Sr2TeH2 (space group I4/mmm, no. 139) | HSE06 | calculated direct gap Eg,dir: 2.658 eV | hole eff. mass (directional harmonic avg.): 0.601 m_0
Ba4SbTe2Br (space group I4/mmm) | HSE06 | calculated direct gap Eg,dir: 1.257 eV | hole eff. mass (directional harmonic avg.): 0.414 m_0
Rb2Sb2Al2O7 (space group P-3m1) | HSEsol | calculated direct gap Eg,dir: 4.716 eV
Ca2NbN3 (space group C2/c), (100) surface, 9.2 Å film | HSE06 | calculated direct gap Eg,dir: 2.561 eV
GeO2, slab model of the (001) surface, t ≈ 10 Å, outermost O atoms replaced with S | HISS | calculated direct gap Eg,dir: 1.455 eV
(11-20)-oriented ordered In0.5Al0.5P0.25As0.75 surface (space group P3m1, no. 156), 8.2 Å thick | HSE06 | calculated direct gap Eg,dir: 2.217 eV
InGa4NAs4 (space group Cm), (010) surface, 7.8 Å film | HISS+SOC | calculated direct gap Eg,dir: 2.061 eV
(100)-oriented InP surface (space group P42/mnm, no. 136), 10.8 Å thick | HSE12s | calculated direct gap Eg,dir: 1.866 eV [lab value: bulk InP (sphalerite, F-43m): band gap = 1.35 eV (at Γ)]
ordered Cs0.2Rb0.8I (space group R-3m, no. 166) | HSE06 | calculated direct gap Eg,dir: 4.792 eV
WSSe (space group Pnma), sheet, 1 layer | HISS | calculated direct gap Eg,dir: 2.252 eV | hole eff. mass (directional harmonic avg.): 0.352 m_0 [lab value: WSSe (alloy, P63/mmc): optical gap = 1.77 eV (1 layer, micro-photoluminescence peak)]
(11-20)-oriented MgY2GeO6 surface (space group R-3, no. 148), 10.8 Å thick | PBEsol | calculated direct gap Eg,dir: 3.431 eV
Ti2Te3 (space group C2/m), (010) surface, 7.5 Å film | TM (remark: doubtful: the gap is so narrow that the bands may be crossed or inverted) | calculated direct gap Eg,dir: 0.101 eV